First-principles data

According to PBEsol, tetragonal As4MgWZn2 in I-42m has an average volume per atom of 23.4 Å³ per atom. According to PBEsol, orthorhombic CuTi5 in Cmmm has an average volume per atom of 15.8 Å³ per atom. According to GAM, tetragonal CdHg2Te4Zn in P-4m2 (-2% equibiaxial strain in (110)) has an average volume per atom of 36.5 Å³ per atom. At the PET-OMAD-S (machine-learned potential) level, cubic BaF2 in Fm-3m (started as fluorite) shows an average volume per atom of 19.4 Å³ per atom. Experiment gives BaF2 (Fm-3m) a volume of 19.86 Å³/atom (diffraction). According to PBEsol, tetragonal CSi7 in P-4m2 has an average volume per atom of 17.2 Å³ per atom. At the LDA level, tetragonal IrTa2 in I4/mcm shows an average volume per atom of 16.9 Å³ per atom. According to PBEsol, rhombohedral CdMgSSe in R3m (-2.25% equibiaxial strain in (0001)) has an average volume per atom of 24.7 Å³ per atom. At the r²SCAN level, rhombohedral AlInN2 in R-3m (at 5 gigapascals) shows an average volume per atom of 10.2 Å³ per atom. At the r²SCAN level, tetragonal AgGaMg2Se4 in I-42m shows an average volume per atom of 25.5 Å³ per atom. At the SevenNet-l3i5 (machine-learned potential) level, rhombohedral Sb3Se2 in R-3m (-2.4% equibiaxial strain in (0001)) shows an average volume per atom of 28.2 Å³ per atom. At the r²SCAN level, monoclinic AuCuRb2Se2 in C2/m (uniaxial [001] strain of +2%) shows an average volume per atom of 34.7 Å³ per atom. At the SevenNet-l3i5 (machine-learned potential) level, Nb6Cr in C2/m shows an average volume per atom of 17.5 Å³ per atom. According to PBEsol, monoclinic AlBiS2 in P2/c has an average volume per atom of 21.6 Å³ per atom. According to PET-MAD-S 1.6 (machine-learned potential), trigonal Cd3HgSTe3 in P3m1 (uniaxial [11-20] strain of -1%) has an average volume per atom of 32.6 Å³ per atom. At the r2SCAN+D4 level, rhombohedral lithium hydride (LiH) in R3m shows an average volume per atom of 8.1 Å³ per atom. In experiments on LiH (Fm-3m), the volume is 8.16 Å³/atom (diffraction). At the optB88-vdW level, WNi3MgZn in I4/mmm shows an average volume per atom of 13.0 Å³ per atom. According to HISS, BaAuSi2P3 in P21/m has an average volume per atom of 23.4 Å³ per atom. According to MS-PBEl, tetragonal Cs2F5OP in I4mm has an average volume per atom of 21.5 Å³ per atom. According to MACE-MPA-0 (machine-learned potential), tetragonal AlAu2In in P4/mmm (remark: doubtful: it relaxed to a cell whose proportions differ from the given one's by over 8%) has an average volume per atom of 19.0 Å³ per atom. At the PET-OMAD-S (machine-learned potential) level, tetragonal GaNaO4Sn in I-4 shows an average volume per atom of 16.0 Å³ per atom. At the MACE-MPA-0+D3(BJ) (machine-learned potential) level, α-Bi2O5Se shows an average volume per atom of 16.1 Å³ per atom. Experiment gives it a volume of 15.91 Å³/atom (293 K, diffraction). According to PBEsol, cubic CdPd7 in Fm-3m (uniaxial [110] strain of +1.2%) has an average volume per atom of 15.0 Å³ per atom. According to r²SCAN, monoclinic AgHgMg2Zn2 in C2/m (+2.25% equibiaxial strain in (001)) has an average volume per atom of 18.7 Å³ per atom. According to SCAN+rVV10, rhombohedral CGe8Sn in R3m has an average volume per atom of 21.5 Å³ per atom. At the HSE06 level, cubic CuPd2Zn in Fm-3m (+0.8% equibiaxial strain in (110)) shows an average volume per atom of 13.9 Å³ per atom. At the r2SCAN+rVV10 level, BaMg4Ga2Si in P4/mmm shows an average volume per atom of 23.7 Å³ per atom. According to HSE03, monoclinic ScSn2Y in Pm has an average volume per atom of 25.7 Å³ per atom. According to PBEsol, AgTlS in Pnma has an average volume per atom of 23.0 Å³ per atom. At the r2SCAN+rVV10 level, α-N in Pa-3 (at 1.5 GPa) shows an average volume per atom of 16.2 Å³ per atom. According to r²SCAN, monoclinic Pb3S4Sn in C2/m has an average volume per atom of 26.1 Å³ per atom. At the PBEsol level, orthorhombic As2BaBeSr in Cmc2_1 shows an average volume per atom of 27.8 Å³ per atom. According to PET-OMat-S (machine-learned potential), tetragonal Ir5Ni in P4/mmm has an average volume per atom of 13.9 Å³ per atom.